Calculated properties

## Cs2K2Mg4SbAs3 in I4mm, -0.75% biaxial strain in the (001) plane
mBEEF results
volume: 31.0 A^3/atom

## SnTe2 (tin ditelluride) in I4/mmm
rev-vdW-DF2 results
volume: 33.2 A^3/atom

## Cs2PbI4 in C2/m
PBEsol results
volume: 46.1 A^3/atom

## Be2Zn2Te3S in Pm
r²SCAN results
volume: 23.1 A^3/atom

## Li2MgGeS2Se2 in C2
PBEsol results
volume: 21.9 A^3/atom

## Rb2MoH4Br2 in I4/mmm
LDA results
volume: 20.1 A^3/atom

## Cu3Au-type Mn3Ge, +2% biaxial strain in the (001) plane
LAK results
volume: 16.2 A^3/atom

## Cd2Sn3O8 in C2/m, at 6 GPa
PBEsol results
volume: 12.9 A^3/atom

## Ga2Te5 (digallium pentatelluride) in I4/m, +0.75% uniaxial strain along [100]
MACE-MPA-0 (machine-learned potential) results
volume: 33.0 A^3/atom

## BiNbO4 (bismuth niobate) in Cmc21, -1% biaxial strain in the (001) plane
PET-OMAD-S (machine-learned potential) results
volume: 13.6 A^3/atom
observed: unstrained BiNbO4 (P-1): volume 13.55 Å³/atom (diffraction)

## KTaF6 in R-3m
r²SCAN results
volume: 15.5 A^3/atom

## Hf3SeS in Cmcm
PET-OMat-S (machine-learned potential) results
volume: 21.7 A^3/atom

## GeSi2 in Imma, +1% uniaxial strain along [010]
revTPSS results
volume: 21.1 A^3/atom

## CsCu2Cl2I in P21/m
MACE-MPA-0 (machine-learned potential) results
volume: 31.4 A^3/atom

## In2GaAlP4 in P3m1, at 4 GPa
PET-MAD-S 1.6 (machine-learned potential) results
volume: 21.9 A^3/atom

## Mg2Nb2S7 in C2/m
PET-OMat-S (machine-learned potential) results
volume: 25.2 A^3/atom